{"formula": "CoAg", "sg": "Cmmm, no. 65", "xc": "PBE", "lattice parameter a [Å]": 2.814, "length of lattice vector b [Å]": 4.523, "unit-cell parameter c [Å]": 4.636, "mass density [g/cm3]": 9.389, "average nearest-neighbor distance ⟨d_NN⟩ [Å]": 2.663, "minimum distance from Ag to any other atom [Å]": 2.663}
{"formula": "BaSrHf2O6", "sg": "P4/mmm, no. 123", "case": "P4/mmm chemical order, 33% hetero-pairs", "xc": "PBEsol", "computed bandgap [eV]": 3.58}
{"formula": "Mn2Fe3Ni5", "sg": "P2/m, no. 10", "case": "+3% (001) biaxial strain", "xc": "PBE", "magnetic moment [μB per atom]": 1.88}
{"formula": "TaVO5", "sg": "C2/m, no. 12", "case": "+2% (001) biaxial strain", "xc": "PBE", "lattice parameter a [Å]": 8.312, "length of lattice vector b [Å]": 6.668, "unit-cell parameter c [Å]": 8.475, "mass density [g/cm3]": 4.454, "average nearest-neighbor distance ⟨d_NN⟩ [Å]": 1.797, "shortest bond length from Ta to its first coordination sphere [Å]": 1.845}
{"formula": "Y2Te3", "case": "two-dimensional (2D) nanosheet", "xc": "vdW-DF-cx", "electron affinity [eV]": 4.71}
{"formula": "Mg3F2Br4", "sg": "I4/mmm, no. 139", "case": "ε_biax = +2.4% in the (001) plane, all other strains zero", "xc": "PBEsol", "CBM effective mass [m0]": 0.37}
{"formula": "rhombohedral Sb2Se3", "sg": "R-3m", "xc": "LDA", "cell volume per atom [Å^3/atom]": 25.6, "experimental value": "Sb2Se3 (Pnma): volume 27.09 Å³/atom (diffraction)"}
{"formula": "NbCu", "sg": "R-3m", "xc": "PBEsol", "cell volume per atom [Å^3/atom]": 15.1}
{"formula": "AuGaTe2", "sg": "R-3m, no. 166", "case": "under 2 GPa", "xc": "PBE+D3", "DOS within ~0.2 eV of E_F [states/eV per atom]": 0.478, "Fermi velocity averaged over the Fermi surface [10⁵ m/s]": 8.750}
{"formula": "Na6MnCl8", "sg": "Fm-3m", "xc": "LDA", "remark": "doubtful", "CBM effective mass [m0]": 7.89}
{"formula": "Hf3ZrTi2N6", "sg": "P-1", "case": "+0.8% biaxial strain in the (001) plane", "xc": "PBEsol", "remark": "doubtful: it relaxed to a cell whose proportions differ from the given one's by over 8%", "DOS within ~0.4 eV of E_F [states/eV per atom]": 0.364, "total energy per atom referenced to zero strain [meV per atom]": 2.105, "avg. in-plane stress (+ = tension) [GPa]": 3.768}
{"formula": "HfSnS4", "sg": "P-3m1, no. 164", "xc": "r2SCAN+D3(BJ)", "cell volume per atom [Å^3/atom]": 22.6}
{"formula": "GaN", "xc": "LDA", "cell volume per atom [Å^3/atom]": 11.5, "experimental value": "volume 11.52 Å³/atom (diffraction)"}
{"formula": "In2ScAlN4", "sg": "P3m1, no. 156", "xc": "SevenNet-0 (machine-learned potential)", "G_H [GPa]": 52.26, "Young's modulus E in the Hill approximation [GPa]": 139.2, "elastic stiffness c11 [GPa]": 214.7, "elastic stiffness c12 [GPa]": 105.9, "elastic stiffness c13 [GPa]": 95.20, "elastic stiffness c33 [GPa]": 222.8}
{"formula": "PtAu", "sg": "P-6m2, no. 187", "case": "+0.75% (0001) biaxial strain", "xc": "revPBE", "remark": "doubtful", "DOS within ~0.2 eV of E_F [states/eV per atom]": 0.556}
{"formula": "CuGaPCl", "sg": "I2_12_12_1, no. 24", "case": "-0.5% (001) biaxial strain", "xc": "GLLB-SC", "computed bandgap [eV]": 2.00}